monoclinic Hf2NbSe6 (#12)
functional: rev-vdW-DF2
volume: 24.4 Å³ per atom

triclinic C7H7ClO4 (#2), under biaxial strain of +4.5% in the (010) plane
functional: PET-OMat-S+D3(BJ) (machine-learned potential)
volume: 10.7 Å³ per atom
lab value: unstrained C7H7ClO4 (P-1): volume = 10.36 Å³/atom (120 K, diffraction)

Ba4PtNi (C2/m)
functional: PET-OMat-S (machine-learned potential)
volume: 45.2 Å³ per atom

tetragonal WRu4 (#87)
functional: MACE-MPA-0 (machine-learned potential)
volume: 14.5 Å³ per atom

trigonal Mo2IrO6 (#164), pressure: 2.5 GPa
functional: DFT-PBEsol
remark: not the ground state
volume: 9.7 Å³ per atom

orthorhombic HfTiPd2Ni2Al2 (#31), under biaxial strain of -2% in the (001) plane
functional: PET-MAD-S 1.6 (machine-learned potential)
volume: 14.5 Å³ per atom

SrCuSeF (P4/nmm)
functional: CHGNet 0.3.0 (machine-learned potential)
volume: 18.8 Å³ per atom
lab value: volume = 18.25 Å³/atom (diffraction)

rhombohedral CeIr3 (#166), +0.8% strain applied along the [11-20] axis
functional: BEEF-vdW
volume: 18.3 Å³ per atom
lab value: unstrained CeIr3 (R-3m): volume = 17.65 Å³/atom (diffraction)

orthorhombic CdNi5 (#65)
functional: rVV10
volume: 12.5 Å³ per atom

trigonal CaCd5As4 (#164)
functional: DFT-PBEsol
volume: 23.1 Å³ per atom

trigonal ZnHgSSe (#156), under biaxial strain of -4.5% in the (10-10) plane
functional: MACE-MPA-0+D3(BJ) (machine-learned potential)
volume: 23.4 Å³ per atom

monoclinic C6H4BrNO (#4)
functional: rVV10
volume: 11.7 Å³ per atom
lab value: volume = 11.84 Å³/atom (100 K, diffraction)

Ni2AgPb (P4/mmm)
functional: DFT-r2SCAN
volume: 15.3 Å³ per atom

orthorhombic Ti3FeO6 (#36)
functional: DFT-PBEsol
volume: 9.4 Å³ per atom

monoclinic IrPtCo6Si4 (#6)
functional: DFT-PBEsol
volume: 11.3 Å³ per atom

tetragonal Co2Pt4AuCu (#99)
functional: PET-OMat-S (machine-learned potential)
volume: 14.4 Å³ per atom